Gallium on the palladium site (GaPd) (site 2 of 2) in Ba2CaPd3O6 in Fmmm (1 out of 6) was studied in r²SCAN, where its calculated widest gap near the Fermi level equals 1.079 eV and its calculated gap between filled and empty levels equals 1.079 eV.

Within HSE06, potassium on the cesium site (KCs) in CsMg2Zn2As3 in P-4m2 (1 out of 4) is found to have a calculated widest gap near the Fermi level of 1.569 eV and a calculated gap between filled and empty levels of 1.569 eV.

Neutral interstitial chlorine (Cl_i) in Rb2ScInCl6 in R-3 (supercell of 30 atoms) was studied in r2SCAN0 (remark: doubtful), where its calculated widest gap near the Fermi level equals 2.395 eV.

Mg4Zn4S7Se in Pm was studied in DD-r2SCANH, where its calculated widest gap near the Fermi level equals 4.093 eV and its calculated gap between filled and empty levels equals 4.093 eV.

Within HSE06, titanium on the silver site (TiAg) in chalcopyrite silver aluminum telluride (1 out of 8) (remark: doubtful: the moment doesn't fit the electron count, so bands are partly filled on this k-mesh) is found to have a calculated widest gap near the Fermi level of 1.585 eV, a calculated gap between filled and empty levels of 0.000 eV, a net spin moment of the cell of 2.75 μB and a largest spin moment on one atom of 1.725 μB. As measured, undoped AgAlTe2 (I-42d) has a band gap of 2.35 eV.

Within r²SCAN, a neutral Sn vacancy (site 1 of 2) in Cd3ZnSn2O8 in Pm (28-atom cell) is found to have a calculated widest gap near the Fermi level of 0.343 eV and a calculated gap between filled and empty levels of 0.053 eV.

Within B1WC, Ga3Al5P7As in R3m is found to have a calculated widest gap near the Fermi level of 2.234 eV and a calculated gap between filled and empty levels of 2.234 eV.

Within PBEsol, a neutral vacant fluorine site (VF) in RbBiF6 (rubidium hexafluorobismuthate) in R-3 (supercell of 24 atoms) is found to have a calculated widest gap near the Fermi level of 3.353 eV and a calculated gap between filled and empty levels of 0.377 eV.